Calculated properties

Ba<sub>2</sub>V<sub>3</sub>O<sub>9</sub> (space group P2<sub>1</sub>), -0.5% biaxial strain in the (001) plane | BEEF-vdW | magnetic moment per atom 0.07 μB per atom
WPt2Ni (space group I-4m2), on the lattice of TaPt2Ni | r²SCAN | magnetic moment per atom 0.00 μB per atom
NaCrTiS4 (space group Cm) | LAK | magnetic moment per atom 0.43 μB per atom
B2 CoFe (space group Pm-3m), -3% biaxial strain in the (111) plane | HSE | magnetic moment per atom 2.48 μB per atom [measured: unstrained Fe0.5Co0.5 (Pm-3m): saturation moment per atom = 2.42 μB (magnetization)]
Fe4Al3 (space group I4/mmm), +3% uniaxial strain along [001] | GGA-PBEsol | magnetic moment per atom 1.03 μB per atom
Sc<sub>3</sub>CoPd<sub>2</sub>Ag<sub>3</sub>Zn<sub>3</sub> (space group Imm2) | GGA-PBEsol | magnetic moment per atom 0.04 μB per atom
Eu<sub>2</sub>Bi<sub>3</sub> (space group Immm) | LDA (VWN) | magnetic moment per atom 2.73 μB per atom
VAu (space group P4/nmm) | TM | magnetic moment per atom 0.39 μB per atom